Calculated properties

Task: estimate the PET-OMat-S (machine-learned potential) result for Pb3SnSe4 (Cmmm).
Answer: bulk modulus K 44 GPa

Q: What does PBE give for rock salt titanium carbide (Fm-3m, #225)?
A: The stiffness matrix element C44 is 169.9 GPa, the ν$_{VRH}$ is 0.212, the aggregate compressional wave velocity V$_{P}$ is 10.08 km/s, the transverse wave speed c$_{T}$ in a polycrystalline solid is 6.093 km/s and the Θ$_{D}$ (elastic) is 924.9 K.
In experiments on it, the C44 is 178 GPa (single crystal, 298 K), the Poisson's ratio is 0.188 (298 K), the longitudinal speed of sound is 10.03 km/s (298 K), the transverse speed of sound is 6.1 km/s (ceramic, 96% dense, pulse-echo ultrasonic) and the Debye temperature is 845 K (calorimetric).

Q: What does r²SCAN give for ordered Ge$_{0.5}$Si$_{0.5}$O$_{2}$ (P312, #149)?
A: The density is 2.756 g cm⁻³ and the average nearest-neighbour interatomic distance is 1.640 Å.

Q: What does PET-MAD-S 1.6 (machine-learned potential) give for copper(II) selenide (F-43m, #216) (keeping the CuS lattice) (remark: without LO-TO splitting)?
A: The ω$_{max}$(Γ) is 290 cm^-1.
Experimentally, unstrained CuSe (hexagonal CuSe, P63/mmc) has a highest zone-centre phonon of 262 cm⁻¹ (powder, micro-Raman spectroscopy).

Task: estimate the PBEsol result for diplatinum silicide (P6$_{3}$/mmc, #194) (at 20 GPa).
Answer: atomic volume 13.4 Å³/atom
Experiment gives Pt2Si (I4/mmm) at ambient pressure a volume of 15.49 Å³/atom (diffraction).

Q: What does PBEsol give for SrSnO3 (Imma)?
A: The m$_{e}$* is 0.35 m_e.

Task: estimate the rev-vdW-DF2 result for WMoO4 (P-6m2) (remark: without LO-TO splitting).
Answer: ω$_{max}$(Γ) 716 cm^-1

Task: estimate the MACE-MPA-0 (machine-learned potential) result for Ba1 Hf1 Se2 (R3m, #160).
Answer: atomic volume 34.8 Å³/atom

Task: estimate the PBE result for Co6 Fe6 Ni1 Pt1 (P4mm, #99) (at 8 GPa).
Answer: average DOS within approximately ±0.4 eV of the Fermi level 0.856 states/eV per atom, spin polarization near E$_{F}$ -58.09 % and maximum local spin moment 2.748 Bohr magnetons

Task: estimate the MS2 result for Ir2B3 (C2/m).
Answer: average DOS within approximately ±0.2 eV of the Fermi level 0.304 states/eV per atom

Q: What does PBE give for B8 Mo1 Ta1 Zr2 (Pmmm, #47)?
A: The average DOS within approximately ±0.4 eV of the Fermi level is 0.282 states/eV per atom.

Task: estimate the GW (G₀W₀@PBEsol) result for 2H-copper gallium oxide (P6$_{3}$/mmc, #194) ((0001) biaxial strain, ε$_{∥}$ = +1.6%, ε$_{⊥}$ = 0).
Answer: computed bandgap 1.75 eV
Experimentally, unstrained CuGaO2 (phase not stated) has an optical gap of 3.6 eV (direct absorption edge, at F and L points).